DFT results

## B2 cesium bromide
GW (G0W0 from LDA) results
calculated electronic band gap: 6.5 eV
lab value: band gap 7.3 eV (CsCl type, mostly low-temperature values)

## Ga2PCl (Pmn21)
HSE06@PBE results
calculated electronic band gap: 0.7 eV

## Li3LaPAs (P3m1, no. 156)
HSE06 results
calculated electronic band gap: 0.8 eV

## BaCd2P2 (P-3m1, no. 164)
HSE06@PBE results
calculated electronic band gap: 1.3 eV
lab value: band gap 1.46 eV (powder, photoluminescence)

## rutile-type ZrO2 (P42/mnm)
GW (G0W0 from PBE) results
calculated electronic band gap: 5.2 eV
lab value: ZrO2 (P21/c): band gap 5.5 eV

## sodium lanthanum titanate (P4/mmm, no. 123)
LDA results
calculated electronic band gap: 1.9 eV

## TiSi3O8 (C2/m, no. 12)
r²SCAN results
calculated electronic band gap: 2.2 eV

## WMoS4 (Pm), +2.25% biaxial strain in the (001) plane, other dimensions held
GFN1-xTB (tight binding) results
calculated electronic band gap: 1.1 eV
lab value: unstrained WMoS4 (alloy, P63/mmc): band gap 1.4 eV (photoluminescence at ambient conditions)

## ordered ZrS1.5Te0.5 (Pmn21, no. 31), -1% biaxial strain in the (010) plane
rev-vdW-DF2 results
calculated electronic band gap: 0.0 eV

## ScYAl2O6 (P4/mmm, no. 123)
r²SCAN results
calculated electronic band gap: 2.2 eV

## TaTi2VSi4 (Pmm2, no. 25), at 16 GPa
optB88-vdW results
calculated electronic band gap: 0.0 eV

## In3P2As (Imm2, no. 44)
HSE06@PBE results
calculated electronic band gap: 1.1 eV

## ordered ZnSi0.25Ge0.75N2 (P1, no. 1)
B3LYP results
calculated electronic band gap: 3.5 eV

## scandium aluminate (R3c, no. 161), at 6 GPa
GW (G0W0 from PBE) results
calculated electronic band gap: 7.3 eV

## cubic perovskite CsHgF3 (Pm-3m)
GW (G0W0 from LDA) results
calculated electronic band gap: 2.6 eV

## ordered Mg0.75Cd0.25F2 (Pmmm, no. 47)
r2SCAN0 results
calculated electronic band gap: 8.4 eV

## orthorhombic MgGeN2 (Pna21), +1% uniaxial strain along [010]
GLLB-SC results
calculated electronic band gap: 4.7 eV
lab value: MgGeN2 (Pna21): band gap 4.28 eV (film, optical transmittance)

## YNi4B (P6/mmm, no. 191), +1.2% biaxial strain in the (10-10) plane
r²SCAN results
calculated electronic band gap: 0.0 eV
lab value: unstrained YNi4B (P6/mmm): band gap 0 eV (a metal, no gap)

## ordered AlSb0.75As0.25 (Amm2, no. 38), -0.8% biaxial strain in the (001) plane
HSE06 results
calculated electronic band gap: 1.0 eV

## Pb2BiNbO6 (Amm2)
HSE06@PBE results
calculated electronic band gap: 2.6 eV

## Ta5W3 (Im-3m, no. 229)
GGA-PBE results
calculated electronic band gap: 0.0 eV

## Na4SnO3 (Cc, no. 9), -0.8% biaxial strain in the (100) plane
GGA-PBEsol results
calculated electronic band gap: 1.8 eV

## MgCdPI (P3m1, no. 156), +1% biaxial strain in the (0001) plane
r2SCAN+D3(BJ) results
calculated electronic band gap: 0.8 eV

## tetragonal rutile vanadium dioxide, spins ferromagnetic
GGA-PBE results
calculated electronic band gap: 0.0 eV
lab value: VO2 (monoclinic, P21/c): band gap 0.7 eV (low-temperature semiconducting phase)